[SevenNet-l3i5 (machine-learned potential)] Ge3SiC (Cm): softest optical mode frequency at q = 0 (negative if unstable) = 67.08 cm⁻¹
[HSE06+D3] HgN3 (P21/c), at 2 GPa (remark: doubtful: two programs disagree under rev-vdW-DF2): b-axis lattice constant = 12.38 Å, minimum first-shell distance around Hg = 2.174 Å, maximum first-shell bond length around mercury = 2.174 Å [measured: HgN3 (P21/c): b = 12.591 Å (diffraction, on the paper's own axes)]
[SevenNet-l3i5 (machine-learned potential)] BaIrSnO6 (P312): C44 = 31.81 GPa, Poisson's ratio ν_H in the Hill approximation = 0.321, speed of sound (longitudinal, polycrystalline) = 4.431 km s⁻¹, v_t (polycrystal) = 2.275 km s⁻¹, Debye temperature from elastic wave velocities = 299.3 K
[r2SCAN+D3(BJ)] C9H9ClN2O2 (P-1), +2.4% biaxial strain in the (001) plane: maximum first-shell bond length around chlorine = 1.748 Å, relative change in the (001) interplanar spacing = -2.348 %
[r2SCAN] MoB (I41/amd): density of states within about 0.2 eV of the Fermi energy = 0.312 states/eV per atom
[HISS] β-MnO2 (P42/mnm): calculated band gap = 2.53 eV [measured: band gap 0.26 eV (β)]
[MACE-MPA-0+D3(BJ) (machine-learned potential)] Zn2Hg2STe3 (P3m1): C44 = 11.48 GPa, Poisson's ratio ν_H in the Hill approximation = 0.361, speed of sound (longitudinal, polycrystalline) = 3.158 km s⁻¹, v_t (polycrystal) = 1.475 km s⁻¹, Debye temperature from elastic wave velocities = 159.8 K
[PBEsol] CuNiO2 (C2/m): mean atomic volume = 10.1 Å^3/atom
[PBEsol] SrNiSeO6 (P312): mean atomic volume = 12.3 Å^3/atom
[r2SCAN] PtSn2 (I4/mcm): ΔE_f = -0.26 eV/atom
[PET-OMAD-S (machine-learned potential)] InB4P4Sb (R3m): ΔE_f = -0.03 eV/atom
[r2SCAN+rVV10] C14H12Ag2F6N4S4 (P-1): ΔE_f = -0.37 eV/atom
[HSE06] NbPd6Cu (Amm2), +1% isotropic strain within the (010) plane: mean atomic volume = 15.0 Å^3/atom
[WC] ordered Sr0.5Ca0.5ZrO3 (P4/mmm) (remark: doubtful): m_h* (harmonic average over directions) = 1.275 m_0
[r2SCAN] Ba2Sr2Se3Te (I4/mmm), at 2 GPa: m_h* (harmonic average over directions) = 0.433 m_0
[r2SCAN+rVV10] C16H22Br6F2N2Pb (P-1): mean atomic volume = 12.3 Å^3/atom
[vdW-DF3-opt1] CdMoN2 (P63mc), using the ZnMoN2 cell parameters: density of states within about 0.2 eV of the Fermi energy = 0.065 states/eV per atom
[MS-B86bl] Mg2VPN4 (Fmm2): net magnetic moment μ = 0.00 μ_B/atom
[r2SCAN] KLiZn3O4 (Cm): unit-cell parameter a = 11.52 Å, b-axis lattice constant = 3.321 Å, cell parameter along the c axis = 8.101 Å, crystal density = 4.593 g cm⁻³, average nearest-neighbor distance = 2.028 Å, angle between the a and c axes of the conventional cell = 134.4 °
[r2SCAN] LaYSn2Sb2O12 (P31m): mean atomic volume = 13.9 Å^3/atom
[PBEsol] MnCo2In3 (P4/mmm): mean atomic volume = 15.2 Å^3/atom
[HSE06] Sr4CuAuSb2 (P4/mmm): ΔE_f = -0.81 eV/atom
[HSE12s] Rh7Ag (Fm-3m): density of states within about 0.2 eV of the Fermi energy = 0.865 states/eV per atom, Voigt–Reuss–Hill shear modulus = 122.0 GPa, Young's modulus (Voigt–Reuss–Hill average) = 316.1 GPa, C11 = 371.0 GPa, C12 = 201.6 GPa, C44 = 155.7 GPa
[GFN1-xTB (tight binding)] AlB4N5 (I-4): m_h* (harmonic average over directions) = 0.868 m_0, Voigt–Reuss–Hill shear modulus = 217.5 GPa, Young's modulus (Voigt–Reuss–Hill average) = 524.9 GPa, C11 = 555.4 GPa, C12 = 147.1 GPa